Computed values

Li (Im-3m) by PBE -> volume 20.3 Å³ per atom; vs experiment: volume = 21.05 Å³/atom (20 K, diffraction)
ordered Sn₀.₁Si₀.₄Ge₀.₅ (#82), +0.8% [001] uniaxial strain by PBEsol -> electron effective mass 0.26 electron masses
RuNi3Si4 (Pm) by MACE-MPA-0 (machine-learned potential) -> bulk modulus 170 GPa
ordered W₀.₇₅Mo₀.₂₅SeTe (#6) by rev-vdW-DF2 -> lattice constant a 5.901 Å, lattice constant b 3.419 Å, lattice constant c 13.81 Å, density 8.789 g/cm³, mean distance to the nearest neighbour 2.607 Å, β of the conventional cell 91.80 °
ZnGeN2 (R3m) by PET-MAD-S 1.6+D3(BJ) (machine-learned potential) -> formation energy -0.23 eV per atom
ZrPtGe (#215) by PET-MAD-S 1.6 (machine-learned potential) -> formation energy -0.70 eV per atom
SiCO₄ (#65), at 10 GPa by MACE-MPA-0+D3(BJ) (machine-learned potential) (remark: doubtful: it relaxed to a cell whose proportions differ from the given one's by over 8%) -> volume 7.5 Å³ per atom
MnSiCO (#8), (001) biaxial strain, ε = +0.75% by revTPSS -> hole mass (harmonic mean over directions) 1.151 m_e, largest spin moment on one atom 4.169 μB
PbSi₅C₃Ge₃ (#156), at 4 GPa by LDA (remark: doubtful) -> density of states within about 0.4 eV of the Fermi level 0.279 states/eV per atom
ordered Cd₀.₅Hg₀.₅BeTe₂ (#156) by LAK -> electron effective mass 0.13 electron masses
lutetium niobate (#115) by PBEsol (remark: doubtful) -> electron effective mass 0.58 electron masses
Bi2AlFeO6 (R3), -1.5% uniaxial strain along [0001] by WC (remark: not the ground state) -> volume 11.6 Å³ per atom
CsCl-type AuZn by PBE -> density of states within about 0.2 eV of the Fermi level 0.240 states/eV per atom, mean Fermi velocity 15.23 10⁵ m/s
Rb2TeCl3Br3 (R3m) by LDA (remark: doubtful: it includes the strain energy of another functional's geometry) -> formation energy -1.39 eV per atom
InBN₂ (#160) by PBE -> hole mass (harmonic mean over directions) 0.240 m_e
Ca₂In₂O₅ (#25) by r2SCAN -> transverse speed of sound in a polycrystal 2.706 km/s, elastic Debye temperature 362.7 K